Computed values

According to PBE+D3(BJ), Hf₄SSe₆Te (P3m1, no. 156) (uniaxial strain ∥ [11̄00]: +1.5%) has a strain energy E_s of 1.646 meV/atom and a uniaxial tensile stress (negative in compression) of 1.476 GPa.
According to PET-OMat-S (machine-learned potential), Pb₂GeSn (P3m1, no. 156) has a min. optical phonon freq. at Γ (imag. as negative) of 24.89 cm^-1.
At the r²SCAN level, Sn₂HfBa₃O₉ (P4/mmm, no. 123) ((001) biaxial strain, ε = -2%) shows a calculated smallest valence-to-conduction band gap at the same k-point of 2.782 eV.
According to PBEsol, AgPtCoRu (Pmmm, no. 47) has a maximum distance from Ru to its first-shell neighbors of 2.744 angstrom.
At the LDA level, SnAuCuPd (F4̄3m, no. 216) (under 5 GPa pressure) shows a V/N of 15 A^3/atom.
In experiments on NaBr (Fm-3m), the highest zone-centre phonon is 135 cm⁻¹ (film, far-infrared transmission). At the PBEsol+D3(BJ) level, rock salt NaBr (remark: without LO-TO splitting) shows a highest Γ-point phonon frequency of 158 cm^-1.
At the PET-MAD-S 1.6 (machine-learned potential) level, In₂ClBr (P4/mmm, no. 123) shows a V/N of 30 A^3/atom.
According to PBE, Al₃InP₄ (P3m1, no. 156) ((112̄0) biaxial strain, ε = +1%) has a directionally averaged hole effective mass (harmonic mean) of 0.355 m_e, a strain energy E_s of 2.050 meV/atom and a direction-averaged in-plane stress σ_ip (positive for tension) of 1.536 GPa.
According to LDA, rhombohedral double perovskite TaBiBa₂O₆ ((0001) biaxial strain, ε = +1%) has a strain energy E_s of 2.455 meV/atom and a direction-averaged in-plane stress σ_ip (positive for tension) of 2.555 GPa.
According to MACE-MPA-0 (machine-learned potential), InKP₂O₇ (C2, no. 5) has a Hill-averaged shear modulus G_H of 13.02 GPa, an E_Hill of 33.49 GPa, a Poisson's ratio ν_H in the Hill approximation of 0.286, a polycrystalline longitudinal sound velocity of 3.845 km/s, an aggregate shear-wave velocity V_S of 2.104 km/s and an elastic Debye temperature θ_D of 272.6 K.
According to HSE06@PBE, Al₄Te₂SeS (P3m1, no. 156) has a calculated smallest valence-to-conduction band gap at the same k-point of 2.035 eV.
At the PBE level, Sn₃Sr₂BaO₉ (P4/mmm, no. 123) (in the BaSr₂Ti₃O₉ lattice) shows a calculated energy gap of 2.7 eV.
As measured, Te (P3121) has a volume of 34.00 Å³/atom (diffraction). At the r²SCAN level, trigonal Te (P3121) shows a V/N of 36 A^3/atom.
At the PBEsol level, NiPd (P4mm) shows a density of 10.90 g/cc, a mean nearest-neighbour distance of 2.523 angstrom, a lattice parameter a of 2.662 angstrom and a cell length c of 10.65 angstrom.
At the PBE level, W₂VNb (P2/m, no. 10) (uniaxial strain ∥ [010]: +2.4%) shows a calculated energy gap of 0.0 eV.
At the PBEsol level, Ag5AuIn2 (C222) (+0.8% uniaxial strain along [010]) (remark: doubtful: the k-mesh, or the interpolation on it, may be too coarse) shows an electronic density of states near the Fermi level (within about 0.2 eV) of 0.295 states/eV per atom.
At the PBEsol level, zinc blende BiGa shows an electronic density of states near the Fermi level (within about 0.2 eV) of 0.106 states/eV per atom.
At the HSE06 level, SiGe (P3m1, no. 156) (under 4 GPa pressure) shows a calculated smallest valence-to-conduction band gap at the same k-point of 1.135 eV.
At the PBE level, PbHfSr₂O₆ (Fm3̄m, no. 225) shows an incompressibility of 134 GPa.
According to LDA, PbZnS2 (P-6m2) has a V/N of 25 A^3/atom.
At the HSE06 level, AlB₆N₇ (Fmm2, no. 42) shows a calculated smallest valence-to-conduction band gap at the same k-point of 4.944 eV.
According to PBEsol, Sc2InAl3Mg3O12 (Cm) (+1.5% biaxial strain in the (001) plane) (remark: doubtful) has a directionally averaged hole effective mass (harmonic mean) of 2.273 m_e.
At the PBEsol level, NbBaPO₂ (P4/mmm, no. 123) shows a V/N of 17 A^3/atom.
At the PBE+D3(BJ) level, WP₂ (I4/mmm, no. 139) shows a formation enthalpy of -0.1 eV/atom.